Simulation summary

Compound & Symmetry & Case & Method & Remark & Ionization energy [eV] & experimental value \\
\hline
Sn$_{2}$TiS$_{3}$Se$_{3}$ & R3, rhombohedral & nanosheet, 2 layers thick & r²SCAN+D3(BJ) & doubtful & 6.4 & - \\
MgSiO$_{3}$(0 0 1) surface & C2/m, monoclinic & 16.5-Å-thick slab & DFT-LDA & - & 6.3 & - \\
rock-salt ZnO(0 0 1) surface & Fm$\bar{3}$m, cubic & 4.3-Å-thick slab & rSCAN & - & 5.4 & ZnO (P63mc): ionisation energy = 7.7 eV (hole-blocking layer, quoted as HOMO level) \\
2H-WTe$_{2}$ & - & nanosheet, 4 layers thick & DFT-LDA & - & 4.7 & - \\
ordered Sr$_{0.5}$Ca$_{0.5}$F$_{2}$(1 0 1) surface & P4/mmm, tetragonal & 12.9-Å-thick slab & DFT (PBEsol) & - & 7.8 & - \\
MgSnN2 & P3m1 & (11-20) surface, 5.1 Å film & DFT (PBEsol) & - & 5.2 & - \\
ZnSiPAs & R3m & (11-20) surface, 7.7 Å film & DFT-LDA & - & 5.4 & - \\
GaSe & - & As substituting for Se in a sheet, 1 in 18 & HSE06@PBE & - & 5.8 & - \\
wurtzite ZnTe(10$\bar{1}$0) surface & - & 7.4-Å-thick slab & PBE+D3(BJ) & - & 5.1 & ZnTe (F-43m): ionisation energy = 5.79 eV \\
Ga3P2As & P3m1 & (11-20) surface, 7.8 Å film & DFT (PBEsol) & - & 5.2 & - \\
ordered Hf$_{0.5}$Zr$_{0.5}$O$_{2}$(1 0 0) surface & Pmmn, orthorhombic & 5.4-Å-thick slab & HSE06@PBE & - & 5.8 & - \\
ordered ScSbSe$_{1.5}$S$_{0.5}$Te & - & nanosheet & DFT-LDA & doubtful & 6.4 & - \\
BiSb$_{3}$Se$_{2}$Te$_{4}$ & Pm, monoclinic & nanosheet, 2 layers thick & rSCAN & doubtful & 4.7 & - \\
Ge$_{2}$Sn(11$\bar{2}$0) surface & P$\bar{3}$m1, trigonal & 4.2 Å film with H-terminated surfaces & DFT (PBEsol) & - & 4.9 & - \\
α-GeTe(11$\bar{2}$0) surface & R3m, rhombohedral & 12.7-Å-thick slab & DFT-LDA & - & 4.9 & - \\
KSbS$_{2}$(0 0 1) surface & C2/c, monoclinic & 8.8-Å-thick slab & LAK & - & 4.8 & - \\
ordered Ga$_{0.8}$Al$_{0.2}$P$_{0.2}$As$_{0.8}$(1 0 0) surface & I$\bar{4}$m2, tetragonal & 4.0-Å-thick slab & PBE+D3 & - & 5.2 & - \\
ZrCdY$_{2}$O$_{6}$(0 0 1) surface & P2$_{1}$/c, monoclinic & 8.6-Å-thick slab & DFT (PBE) & - & 5.4 & - \\
ordered InSe$_{0.5}$S$_{0.5}$ & R3m, rhombohedral & nanosheet, 2 layers thick & r²SCAN+D3(BJ) & doubtful & 6.0 & - \\
BaHCl & - & (100)-oriented film, about 9 Å thick, with calcium in place of the outermost barium & PBE+D3(BJ) & - & 6.0 & - \\
AlNO$_{4}$(1 0 0) surface & P2$_{1}$, monoclinic & 7.8-Å-thick slab & DFT (PBEsol) & - & 8.0 & - \\
InGaSb2 & P3m1 & (11-20) surface, 8.9 Å film & DFT (PBEsol) & - & 4.8 & - \\
Sb$_{2}$OS$_{2}$ & P4/nmm, tetragonal & nanosheet, 2 layers thick & PBE+D3(BJ) & - & 4.4 & - \\
AlN & - & (110) film, about 11 Å thick, with Sc for the outermost Al & DFT (PBE) & - & 3.4 & - \\
MoSTe & - & P substituting for S in a sheet, 8.33% P & revPBE & doubtful & 4.2 & - \\
ZnPS$_{3}$ & C2/m, monoclinic & nanosheet, 3 layers thick & BLYP+D3 & - & 5.7 & - \\
rutile TiO$_{2}$(0 0 1) surface & - & 7.4-Å-thick slab & PW91 & - & 5.8 & ionisation energy = 7.36 eV (single crystal, (001) face, photoelectron spectroscopy) \\
TiSc$_{2}$SiO$_{7}$(0 1 0) surface & Cm, monoclinic & 13.0-Å-thick slab & DFT (PBE) & - & 6.2 & - \\
HfSe2 & P63/mmc & sheet, 1 layer & PBE+D3(BJ) & - & 6.3 & - \\
VCl$_{3}$ & R$\bar{3}$, rhombohedral & nanosheet, number of layers: 1 & r²SCAN+rVV10 & - & 6.6 & - \\
Bi3SbS2Te4 & - & sheet & DFT (PBEsol) & doubtful & 5.2 & - \\
ordered In$_{0.5}$Al$_{0.5}$N(11$\bar{2}$0) surface & P3m1, trigonal & 6.6-Å-thick slab & DFT (PBE) & - & 5.4 & - \\